Simulation summary

BaSrBiSbO6 [R3] by HSE06 -> V/N 15.2 Å^3/atom
U2V2O11 [P21/c] by r²SCAN -> V/N 16.1 Å^3/atom [experiment: volume 15.70 Å³/atom (diffraction)]